Formula, Symmetry, System, Theory, Remark, Result, observed
Cr3IrO6F2, Cmmm, "double counting: following, kelvin: 600", "PBEsol+DMFT at 600 K, paramagnetic", -, DMFT gap in the paramagnetic phase 0.0 eV; largest PM-state long-lived site magnetic moment along one axis calculated with DMFT 2.8 Bohr magnetons; largest equal-time local moment along one axis in DMFT 3.01 Bohr magnetons, -
VTe2, C2/m, -, r2SCAN, the magnetic order is undecided, largest local moment 1.55 Bohr magnetons; magnetisation μ0M 0.18 T; absolute spin polarisation at the Fermi level 55 %; energy of the lowest non-ferromagnetic order relative to the ferromagnetic state 0.0 meV per magnetic atom, -
P2O5, R-3m, -, r2SCAN+rVV10, -, atomic volume 11.1 Å³/atom, P2O5 (Pnma): volume = 11.69 Å³/atom (diffraction)
KMnO4, P-4, -, PBE, -, net magnetization 0.00 μ_B/atom, -